Calculated properties

HfZr2N3 [I4/mmm] by MACE-MPA-0 (machine-learned potential) => c<sub>44</sub> 104.0 GPa, Poisson's ratio ν<sub>H</sub> in the Hill approximation 0.288, v<sub>L</sub> (polycrystal) 6.807 km/s, polycrystalline transverse sound velocity 3.714 km/s, Debye characteristic temperature from elastic data 537.9 K
Mg2CdZnO4 [Pm] by DFT (LDA) => computed energy band gap 1.5 eV
zinc-blende ZnS [F-43m] by PBE+D3 => average volume per atom 19 Å^3/atom [measured: volume 19.84 Å³/atom (diffraction)]
orthorhombic Cd<sub>3</sub>S<sub>2</sub>Se [Imm2], (0 1 0) slab, 18.8 Å slab by DFT-r2SCAN => computed energy band gap 1.5 eV
hexagonal Ta<sub>2</sub>NbN<sub>3</sub> [P-6], S<sub>N</sub>, 1 out of 18 by DFT-PBEsol => density of electronic states g(E) within roughly 0.4 eV on either side of the Fermi level 0.185 states/eV per atom
barium monotelluride, film with its surfaces parallel to the (110) planes, thickness ≈ 10 Å by PBE0@PBE => computed minimum direct energy gap 3.212 eV
hexagonal VMoN<sub>2</sub> [P6<sub>3</sub>/mmc], (10-10) slab, 12.1 Å slab by DFT-PBE => surface energy γ 2.5 J m-2
wurtzite MgO [P63mc], In substituting for Mg, 1 in 18 by DFT-PBE => substitution energy 3.9 eV
wurtzite boron monophosphide, (10-10) slab, 5.5 Å slab by DFT-r2SCAN (remark: doubtful: it includes the strain energy of another functional's geometry) => surface energy γ 1.5 J m-2
orthorhombic Ge<sub>2</sub>N<sub>2</sub>O [Cmc2<sub>1</sub>] by HSE06@PBE => computed energy band gap 4.0 eV
Nb4TaVC2N4 [Cm] by DFT-r2SCAN => average volume per atom 11 Å^3/atom
trigonal In<sub>3</sub>P<sub>2</sub>As [P3m1], Sb<sub>P</sub> (site 2 of 2), 1 out of 8 by r2SCAN+D4 => computed largest spacing between adjacent energy levels near the Fermi level 0.510 eV, computed HOMO-LUMO energy gap ΔE<sub>HL</sub> 0.510 eV